Relaxed structures from a DFT study of Pd on Li's site in LiTaO3 (R3c)

They can include metastable forms and reference structures, such as a clean host or a free molecule. Learned potentials proposed many of the starting structures, and made any amorphous part.

A periodic cell (Li15O48PdTa16, charge +2, net moment 1 μB), relaxed in DD-RSH-CAM with forces of up to 0.18 eV/Å left:
80
Lattice="5.1374 -8.8982 0 -5.1374 -8.8982 0 -5.1374 -2.9661 -9.201" pbc="T T T"
Li -7.657 -16.275 -9.174
Li -2.608 -16.288 -9.176
Li -5.117 -11.918 -9.182
Pd 0.028 -11.876 -8.919
Ta -5.139 -14.834 -8.462
Ta -7.599 -10.349 -8.512
Ta -2.646 -10.296 -8.513
Ta -5.135 -6.031 -8.457
O -4.236 -19.555 -7.596
O -1.485 -11.711 -7.613
O -4.115 -16.119 -7.504
O -6.764 -15.083 -7.505
O -1.627 -15.074 -7.505
O -4.539 -13.295 -7.509
O -6.695 -11.668 -7.503
O -4.178 -10.619 -7.491
O -7.103 -8.871 -7.492
O -1.949 -8.864 -7.495
O -4.126 -7.258 -7.486
O -4.496 -4.466 -7.438
Li -5.144 -17.782 -6.911
Li -7.67 -13.375 -6.901
Li -2.587 -13.373 -6.942
Li -5.136 -8.911 -6.78
Ta -2.581 -16.317 -6.151
Ta -5.133 -11.875 -6.155
Ta 0.01 -11.886 -6.052
Ta -2.561 -7.412 -6.143
O -3.602 -17.615 -5.208
O -3.192 -14.788 -5.194
O -6.151 -13.156 -5.189
O -1.006 -13.173 -5.181
O -3.497 -12.103 -5.211
O -0.632 -10.351 -5.194
O -5.732 -10.333 -5.215
O -3.583 -8.698 -5.197
O -6.091 -7.655 -5.205
O -0.94 -7.649 -5.181
O -3.163 -5.874 -5.202
O -3.497 -3.151 -5.168
Li -5.146 -14.836 -4.648
Li -2.607 -10.377 -4.594
Li -7.669 -10.34 -4.575
Li -5.122 -5.971 -4.587
Ta -2.592 -13.373 -3.87
Ta -5.136 -8.9 -3.864
Ta -0.013 -8.881 -3.854
Ta -2.55 -4.436 -3.855
O -1.631 -18.033 -2.916
O -1.562 -14.624 -2.903
O -4.215 -13.572 -2.891
O 0.949 -13.559 -2.912
O -1.967 -11.83 -2.9
O -4.116 -10.191 -2.909
O 1.014 -10.18 -2.888
O -1.622 -9.124 -2.876
O -4.534 -7.356 -2.919
O 0.618 -7.364 -2.892
O -1.561 -5.749 -2.885
O -1.94 -2.925 -2.874
Li -2.529 -16.32 -2.319
Li 0.008 -11.864 -2.257
Li -5.142 -11.822 -2.291
Li -2.608 -7.43 -2.337
Ta 0.029 -14.792 -1.597
Ta -2.553 -10.452 -1.604
Ta 2.531 -10.362 -1.589
Ta -0.014 -5.915 -1.617
O -1.049 -16.067 -0.642
O -0.59 -13.277 -0.62
O -3.591 -11.683 -0.593
O 1.569 -11.649 -0.588
O -0.958 -10.606 -0.594
O -3.272 -8.883 -0.604
O 1.963 -8.833 -0.616
O -1.011 -7.253 -0.617
O -3.506 -6.174 -0.608
O 1.606 -6.131 -0.586
O -0.631 -4.401 -0.603
O -0.898 -1.636 -0.594

A periodic cell (Li15O48PdTa16, charge +1, net moment 2 μB), relaxed in DD-RSH-CAM with forces of up to 0.26 eV/Å left:
80
Lattice="5.1374 -8.8982 0 -5.1374 -8.8982 0 -5.1374 -2.9661 -9.201" pbc="T T T"
Li -7.675 -16.3 -9.189
Li -2.582 -16.291 -9.184
Li -5.135 -11.896 -9.19
Pd 0.004 -11.863 -9.05
Ta -5.137 -14.833 -8.481
Ta -7.643 -10.345 -8.489
Ta -2.632 -10.344 -8.487
Ta -5.138 -6.007 -8.489
O -4.179 -19.494 -7.512
O -4.113 -16.114 -7.514
O -6.763 -15.075 -7.521
O -1.618 -15.055 -7.513
O -4.535 -13.295 -7.523
O -6.7 -11.666 -7.506
O -1.573 -11.669 -7.512
O -4.214 -10.598 -7.511
O -1.951 -8.863 -7.512
O -7.069 -8.841 -7.514
O -4.124 -7.249 -7.507
O -4.515 -4.423 -7.516
Li -5.132 -17.781 -6.896
Li -7.687 -13.364 -6.898
Li -2.585 -13.351 -6.911
Li -5.136 -8.898 -6.827
Ta -2.567 -16.31 -6.173
Ta -5.141 -11.871 -6.172
Ta -2.561 -7.421 -6.17
Ta 0.001 -11.867 -6.107
O -3.58 -17.605 -5.221
O -3.18 -14.777 -5.218
O -6.155 -13.164 -5.216
O -1.002 -13.163 -5.201
O -3.511 -12.094 -5.22
O -5.742 -10.337 -5.217
O -0.617 -10.339 -5.207
O -3.579 -8.704 -5.212
O -6.082 -7.646 -5.21
O -0.931 -7.645 -5.213
O -3.175 -5.887 -5.227
O -3.509 -3.184 -5.199
Li -5.136 -14.831 -4.625
Li -7.689 -10.368 -4.601
Li -2.579 -10.376 -4.6
Li -5.133 -5.947 -4.603
Ta -2.584 -13.356 -3.881
Ta -5.137 -8.9 -3.869
Ta 0 -8.885 -3.879
Ta -2.556 -4.457 -3.879
O -1.625 -18.033 -2.916
O -1.558 -14.624 -2.921
O -4.202 -13.566 -2.908
O 0.944 -13.57 -2.924
O -1.948 -11.821 -2.927
O -4.119 -10.185 -2.909
O 1.009 -10.193 -2.919
O -1.612 -9.129 -2.924
O -4.528 -7.368 -2.916
O 0.63 -7.37 -2.909
O -1.56 -5.754 -2.906
O -1.961 -2.932 -2.925
Li -2.525 -16.312 -2.289
Li -0.003 -11.871 -2.284
Li -2.581 -7.445 -2.303
Li -0.02 -2.937 -2.285
Ta 0.024 -14.795 -1.609
Ta -2.545 -10.421 -1.61
Ta 2.527 -10.386 -1.608
Ta 0.001 -5.936 -1.603
O -1.061 -16.077 -0.664
O -3.114 -8.835 -0.662
O -0.955 -1.776 -0.66
O -0.604 -13.292 -0.627
O -3.576 -11.665 -0.605
O 1.55 -11.675 -0.618
O -0.936 -10.618 -0.619
O 1.968 -8.86 -0.609
O -0.991 -7.221 -0.603
O -3.52 -6.163 -0.603
O 1.615 -6.144 -0.6
O -0.615 -4.421 -0.608

A periodic cell (Li15O48PdTa16, net moment 1 μB), relaxed in DD-RSH-CAM with forces of up to 0.17 eV/Å left:
80
Lattice="5.1374 -8.8982 0 -5.1374 -8.8982 0 -5.1374 -2.9661 -9.201" pbc="T T T"
Li -7.694 -16.315 -9.195
Li -5.167 -11.873 -9.182
Li -7.692 -7.411 -9.192
Ta -5.139 -14.834 -8.485
Ta -7.722 -10.364 -8.458
Ta -2.606 -10.37 -8.493
Ta -5.134 -5.964 -8.481
O -4.108 -16.112 -7.512
O -6.766 -15.079 -7.524
O -1.606 -15.044 -7.493
O -4.532 -13.3 -7.528
O -6.698 -11.669 -7.508
O -1.566 -11.653 -7.501
O -4.211 -10.61 -7.521
O -1.95 -8.869 -7.518
O -7.053 -8.819 -7.535
O -4.116 -7.253 -7.518
O -4.488 -4.429 -7.504
O -4.094 -19.391 -7.314
Li -2.568 -13.351 -6.881
Li -5.139 -8.904 -6.89
Li 0 -8.853 -6.856
Li -2.553 -4.472 -6.889
Ta -2.554 -16.323 -6.186
Ta -5.147 -11.87 -6.185
Ta 0.01 -11.85 -6.168
Ta -2.569 -7.436 -6.186
O -3.566 -17.591 -5.203
O -3.169 -14.776 -5.228
O -6.151 -13.175 -5.228
O -1.014 -13.143 -5.226
O -3.516 -12.088 -5.226
O -5.748 -10.34 -5.221
O -0.623 -10.346 -5.195
O -3.58 -8.719 -5.214
O -0.926 -7.659 -5.236
O -6.073 -7.648 -5.205
O -3.176 -5.907 -5.227
O -3.514 -3.226 -5.201
Li -5.122 -14.843 -4.606
Li -0.008 -14.82 -4.616
Li -7.708 -10.404 -4.63
Li -2.564 -10.384 -4.608
Ta -2.586 -13.356 -3.9
Ta -5.141 -8.901 -3.871
Ta 0 -8.894 -3.889
Ta -2.557 -4.472 -3.894
O -1.969 -2.936 -2.962
O -1.623 -18.043 -2.908
O -1.541 -14.618 -2.949
O -4.194 -13.572 -2.921
O 0.944 -13.577 -2.93
O -1.945 -11.815 -2.934
O -4.12 -10.192 -2.912
O 1.001 -10.21 -2.936
O -1.618 -9.129 -2.941
O -4.523 -7.375 -2.914
O 0.63 -7.378 -2.919
O -1.556 -5.761 -2.905
Li -2.539 -16.299 -2.298
Li 0.001 -11.873 -2.304
Li -2.56 -7.456 -2.274
Li -0.036 -2.967 -2.279
Ta 0.015 -14.795 -1.61
Ta -2.539 -10.421 -1.619
Ta 2.526 -10.409 -1.611
Ta -0.002 -5.955 -1.581
O -1.107 -16.025 -0.697
O -2.999 -8.795 -0.695
O -1.039 -1.95 -0.677
O -0.62 -13.291 -0.63
O -3.575 -11.658 -0.608
O 1.51 -11.701 -0.643
O -0.934 -10.622 -0.621
O 1.97 -8.879 -0.607
O -0.979 -7.205 -0.575
O -3.528 -6.155 -0.588
O 1.625 -6.16 -0.608
O -0.583 -4.448 -0.59
Pd -5.081 -8.889 -0.036

A periodic cell (Li15O48PdTa16, charge -1), relaxed in DD-RSH-CAM with forces of up to 0.18 eV/Å left:
80
Lattice="5.1374 -8.8982 0 -5.1374 -8.8982 0 -5.1374 -2.9661 -9.201" pbc="T T T"
Li -2.528 -16.253 -9.159
Li -5.182 -11.853 -9.158
Li -2.567 -7.474 -9.174
Ta -5.172 -14.814 -8.473
Ta -2.546 -10.407 -8.453
Ta -5.088 -5.841 -8.492
Ta -7.718 -10.345 -8.438
O -4.118 -16.09 -7.502
O -6.769 -15.054 -7.475
O -1.586 -15.06 -7.488
O -4.539 -13.288 -7.512
O -6.709 -11.66 -7.478
O -4.191 -10.61 -7.495
O -1.954 -8.864 -7.49
O -7.067 -8.821 -7.491
O -4.117 -7.229 -7.498
O -4.146 -19.463 -7.385
O -1.577 -11.682 -7.44
O -4.459 -4.493 -7.304
Li -2.571 -13.353 -6.861
Li -5.136 -8.881 -6.933
Li 0.005 -8.871 -6.843
Li -2.528 -4.444 -6.787
Ta -2.554 -16.288 -6.181
Ta -5.141 -11.854 -6.169
Ta 0.013 -11.863 -6.167
Ta -2.613 -7.417 -6.187
O -3.586 -17.577 -5.205
O -3.172 -14.764 -5.214
O -6.162 -13.15 -5.197
O -1.02 -13.132 -5.163
O -3.526 -12.091 -5.197
O -5.768 -10.324 -5.218
O -0.61 -10.331 -5.202
O -3.602 -8.701 -5.199
O -6.085 -7.636 -5.173
O -0.956 -7.641 -5.204
O -3.173 -5.898 -5.173
O -3.517 -3.188 -5.146
Li -2.588 -19.265 -4.628
Li -0.009 -14.813 -4.587
Li -2.563 -10.369 -4.539
Li 0.01 -5.916 -4.542
Ta -2.569 -13.339 -3.864
Ta -5.154 -8.902 -3.863
Ta -0.039 -8.868 -3.897
Ta -2.577 -4.46 -3.851
O -4.119 -10.262 -3.006
O -1.648 -9.172 -2.956
O -1.656 -18.04 -2.922
O -1.555 -14.628 -2.9
O -4.207 -13.582 -2.924
O 0.932 -13.575 -2.887
O -1.97 -11.816 -2.887
O 0.976 -10.196 -2.916
O -4.52 -7.375 -2.898
O 0.596 -7.376 -2.894
O -1.566 -5.743 -2.869
O -1.966 -2.927 -2.906
Li -0.056 -11.855 -2.271
Li -2.55 -7.447 -2.34
Li 2.551 -7.384 -2.255
Li -0.045 -3.035 -2.33
Ta -0.001 -14.82 -1.554
Ta -2.649 -10.397 -1.56
Ta 2.468 -10.382 -1.619
Ta 0.016 -5.921 -1.525
O -2.845 -8.669 -0.723
O -1.071 -16.054 -0.609
O -0.63 -13.304 -0.591
O -3.524 -11.816 -0.596
O 1.481 -11.674 -0.635
O -0.996 -10.626 -0.581
O 1.954 -8.857 -0.599
O 1.651 -6.164 -0.595
O -0.587 -4.407 -0.589
O -1.11 -1.897 -0.587
Pd -4.841 -9.229 -0.548
O -0.921 -7.152 -0.485
O -3.532 -6.121 -0.549

A periodic cell (Li15O48PdTa16, charge +2, net moment 1 μB), relaxed in DD-RSH-CAM:
80
Lattice="5.1374 -8.8982 0 -5.1374 -8.8982 0 -5.1374 -2.9661 -9.201" pbc="T T T"
Li -7.66 -16.291 -9.176
Li -2.626 -16.302 -9.181
Li -5.127 -11.927 -9.175
Pd -0.025 -11.881 -8.912
Ta -5.14 -14.831 -8.465
Ta -7.595 -10.363 -8.518
Ta -2.655 -10.337 -8.459
Ta -5.165 -6.043 -8.517
O -4.265 -19.556 -7.617
O -4.543 -4.342 -7.602
O -4.11 -16.115 -7.504
O -6.764 -15.068 -7.506
O -1.619 -15.06 -7.506
O -4.542 -13.293 -7.51
O -6.704 -11.671 -7.489
O -4.221 -10.59 -7.487
O -7.106 -8.869 -7.497
O -1.966 -8.848 -7.511
O -4.133 -7.206 -7.491
O -1.618 -11.666 -7.434
Li -5.151 -17.769 -6.946
Li -2.61 -13.363 -6.901
Li -7.688 -13.348 -6.91
Li -5.151 -8.894 -6.775
Ta -2.577 -16.317 -6.158
Ta -2.565 -7.406 -6.154
Ta -5.137 -11.878 -6.145
Ta -0.023 -11.867 -6.047
O -3.596 -17.616 -5.214
O -3.179 -14.789 -5.195
O -6.154 -13.159 -5.18
O -0.98 -13.196 -5.167
O -3.508 -12.116 -5.197
O -5.74 -10.343 -5.202
O -0.628 -10.339 -5.183
O -3.585 -8.693 -5.208
O -6.085 -7.662 -5.211
O -0.938 -7.636 -5.191
O -3.177 -5.869 -5.212
O -3.514 -3.173 -5.188
Li -5.136 -14.822 -4.649
Li -2.61 -10.375 -4.584
Li -7.68 -10.349 -4.593
Li -5.116 -5.987 -4.573
Ta -2.569 -13.376 -3.856
Ta -5.14 -8.904 -3.862
Ta -0.01 -8.871 -3.872
Ta -2.55 -4.45 -3.853
O -1.631 -18.031 -2.912
O -1.566 -14.65 -2.868
O -4.199 -13.566 -2.887
O 0.949 -13.583 -2.887
O -1.942 -11.836 -2.916
O -4.105 -10.191 -2.915
O 1.013 -10.177 -2.893
O -1.61 -9.129 -2.906
O -4.528 -7.367 -2.919
O 0.628 -7.36 -2.893
O -1.553 -5.749 -2.886
O -1.953 -2.928 -2.88
Li -2.529 -16.332 -2.29
Li -0.007 -11.871 -2.254
Li -5.131 -11.823 -2.338
Li -2.598 -7.451 -2.316
Ta 0.038 -14.817 -1.587
Ta -2.55 -10.429 -1.598
Ta 2.509 -10.362 -1.601
Ta 0.024 -5.934 -1.621
O -0.962 -16.211 -0.592
O -0.596 -13.333 -0.592
O -3.593 -11.671 -0.607
O 1.568 -11.662 -0.596
O -0.932 -10.643 -0.617
O -3.121 -8.854 -0.643
O 1.955 -8.843 -0.596
O -0.974 -7.223 -0.586
O -3.495 -6.175 -0.61
O 1.638 -6.148 -0.598
O -0.633 -4.397 -0.619
O -0.918 -1.614 -0.595

A periodic cell (Li15O48PdTa16, charge +2, atomic moments summing to 1 μB), relaxed in r2SCAN with forces of up to 0.22 eV/Å left:
80
Lattice="5.1374 -8.8982 0 -5.1374 -8.8982 0 -5.1374 -2.9661 -9.201" pbc="T T T"
Li -7.668 -16.292 -9.158
Li -2.617 -16.304 -9.161
Li -5.124 -11.918 -9.156
Pd -0.014 -11.877 -8.931
Ta -5.141 -14.832 -8.463
Ta -7.593 -10.358 -8.517
Ta -2.656 -10.339 -8.459
Ta -5.16 -6.046 -8.511
O -4.27 -19.519 -7.602
O -4.505 -4.365 -7.578
O -4.121 -16.148 -7.509
O -6.79 -15.045 -7.512
O -1.642 -15.036 -7.506
O -4.51 -13.287 -7.515
O -6.714 -11.703 -7.494
O -4.251 -10.564 -7.493
O -7.066 -8.859 -7.502
O -1.933 -8.847 -7.51
O -4.144 -7.255 -7.495
O -1.639 -11.69 -7.426
Li -5.149 -17.772 -6.917
Li -7.693 -13.35 -6.889
Li -2.609 -13.365 -6.88
Li -5.149 -8.893 -6.761
Ta -2.577 -16.316 -6.156
Ta -2.564 -7.408 -6.154
Ta -5.139 -11.878 -6.147
Ta -0.022 -11.868 -6.051
O -3.584 -17.651 -5.223
O -3.214 -14.782 -5.202
O -6.144 -13.191 -5.189
O -0.971 -13.227 -5.175
O -3.485 -12.088 -5.205
O -5.772 -10.337 -5.206
O -0.662 -10.33 -5.192
O -3.574 -8.724 -5.206
O -6.064 -7.637 -5.21
O -0.916 -7.611 -5.197
O -3.213 -5.863 -5.222
O -3.489 -3.146 -5.195
Li -2.544 -19.25 -4.574
Li -5.135 -14.821 -4.622
Li -2.604 -10.374 -4.57
Li -5.119 -5.982 -4.555
Ta -2.57 -13.373 -3.863
Ta -5.141 -8.904 -3.856
Ta -0.008 -8.869 -3.877
Ta -2.55 -4.45 -3.862
O -1.654 -18.009 -2.913
O -1.575 -14.676 -2.88
O 0.927 -13.55 -2.899
O -4.221 -13.536 -2.894
O -1.905 -11.832 -2.926
O -4.114 -10.22 -2.915
O 0.996 -10.214 -2.904
O -1.629 -9.105 -2.91
O -4.498 -7.361 -2.919
O 0.665 -7.358 -2.901
O -1.565 -5.782 -2.896
O -1.923 -2.926 -2.886
Li -2.533 -16.328 -2.271
Li -5.132 -11.826 -2.31
Li -2.592 -7.441 -2.3
Li -0.004 -11.87 -2.241
Ta 0.037 -14.805 -1.595
Ta -2.543 -10.435 -1.606
Ta 2.502 -10.368 -1.609
Ta 0.025 -5.929 -1.622
O -3.136 -8.846 -0.656
O -0.981 -16.204 -0.613
O -0.632 -13.316 -0.602
O -3.581 -11.699 -0.607
O 1.575 -11.698 -0.601
O -0.907 -10.614 -0.621
O 1.93 -8.843 -0.598
O -0.959 -7.255 -0.596
O -3.479 -6.152 -0.614
O 1.655 -6.121 -0.601
O -0.671 -4.397 -0.626
O -0.906 -1.623 -0.614

A periodic cell (Li15O48PdTa16, atomic moments summing to 1 μB), relaxed in r2SCAN:
80
Lattice="5.1374 -8.8982 0 -5.1374 -8.8982 0 -5.1374 -2.9661 -9.201" pbc="T T T"
Li -2.554 -16.281 -9.167
Li -5.141 -11.871 -9.177
Li -2.57 -7.429 -9.172
Pd -5.166 -3.066 -9.165
Ta -5.143 -14.834 -8.494
Ta -7.684 -10.358 -8.501
Ta -2.595 -10.381 -8.487
Ta -5.107 -5.899 -8.461
O -4.208 -19.489 -7.516
O -4.128 -16.146 -7.53
O -6.781 -15.053 -7.52
O -1.638 -15.018 -7.521
O -4.509 -13.29 -7.535
O -6.723 -11.697 -7.519
O -1.608 -11.741 -7.496
O -4.242 -10.579 -7.529
O -1.914 -8.882 -7.509
O -7.054 -8.84 -7.533
O -4.122 -7.294 -7.539
O -4.409 -4.585 -7.248
Li -2.604 -13.357 -6.864
Li -5.141 -8.889 -6.876
Li -0.002 -8.898 -6.866
Li -2.504 -4.471 -6.824
Ta -2.562 -16.305 -6.194
Ta -5.151 -11.856 -6.192
Ta 0.018 -11.894 -6.166
Ta -2.591 -7.431 -6.2
O -3.562 -17.631 -5.235
O -3.23 -14.77 -5.242
O -6.156 -13.194 -5.241
O -1.029 -13.166 -5.2
O -3.511 -12.06 -5.224
O -5.791 -10.327 -5.229
O -0.628 -10.342 -5.235
O -3.579 -8.749 -5.219
O -6.062 -7.614 -5.223
O -0.919 -7.631 -5.236
O -3.192 -5.913 -5.2
O -3.489 -3.145 -5.186
Li -0.01 -14.814 -4.612
Li -2.553 -10.38 -4.6
Li 2.569 -10.373 -4.59
Li -0.017 -5.937 -4.586
Ta -2.596 -13.354 -3.897
Ta -5.141 -8.9 -3.879
Ta -0.009 -8.876 -3.912
Ta -2.568 -4.452 -3.89
O -1.572 -14.651 -2.956
O -1.645 -9.119 -2.957
O -1.656 -17.998 -2.925
O -4.236 -13.542 -2.912
O 0.908 -13.528 -2.945
O -1.925 -11.817 -2.941
O -4.146 -10.222 -2.913
O 0.993 -10.231 -2.94
O -4.505 -7.363 -2.923
O 0.649 -7.369 -2.934
O -1.579 -5.775 -2.91
O -1.925 -2.92 -2.95
Li -2.555 -16.283 -2.265
Li -0.013 -11.861 -2.287
Li -2.573 -7.441 -2.286
Li -0.036 -2.962 -2.26
Ta 0.005 -14.788 -1.617
Ta -2.546 -10.418 -1.619
Ta 2.511 -10.389 -1.636
Ta -0.015 -5.919 -1.577
O -1.136 -15.98 -0.684
O -0.649 -13.254 -0.653
O -3.111 -8.82 -0.704
O -0.955 -1.865 -0.708
O -3.554 -11.697 -0.596
O 1.553 -11.708 -0.634
O -0.912 -10.578 -0.632
O 1.929 -8.864 -0.623
O -1.004 -7.265 -0.619
O -3.515 -6.128 -0.607
O 1.603 -6.139 -0.587
O -0.635 -4.44 -0.576
